* paratellurite (tellurium dioxide), +2% [001] uniaxial strain: SevenNet-0 (machine-learned potential) V/N 16 A^3/atom [expt.: unstrained TeO2 (P41212): volume 14.70 Å³/atom (diffraction)]
* cubic strontium titanate in Pm3̄m, +1.2% biaxial strain parallel to (111): HSE06 theoretical lowest direct bandgap 3.571 eV [expt.: unstrained SrTiO3 (perovskite, Pm-3m): smallest direct gap 3.75 eV (ellipsometry)]
* Cu₅Ir in P4/mmm: WC mean density of states in a window of roughly ±0.2 eV centred on E_F 0.648 states/eV per atom
* PbCl2-type cadmium fluoride, +1% biaxial strain parallel to (010): BLYP electron effective mass 0.34 m₀ [expt.: unstrained CdF2 (Fm-3m): electron mass 0.4 m_e]
* ordered Mg₀.₅Zn₀.₅Na₂SiSe₄ in Amm2, pressurized to 2 GPa: HSE12s theoretical lowest direct bandgap 2.377 eV
* Ti₄CoCu₃ in I4mm, -1.6% biaxial strain parallel to (001): r2SCAN mean density of states in a window of roughly ±0.2 eV centred on E_F 0.731 states/eV per atom, E(ε) − E(0) 3.187 meV atom⁻¹, mean in-plane stress (negative in compression) -2.329 GPa
* FeBi2 in I4/mcm, spins 90° spiral: LDA (remark: doubtful) total energy with respect to the ferromagnetically initialised state 115.8 meV per Fe atom
* ordered Hg₀.₂₅Cd₀.₂₅Zn₀.₅Te₀.₂₅Se₀.₇₅ in Pm: LDA (remark: doubtful: it includes the strain energy of another functional's geometry) ΔH_f -0.3 eV/atom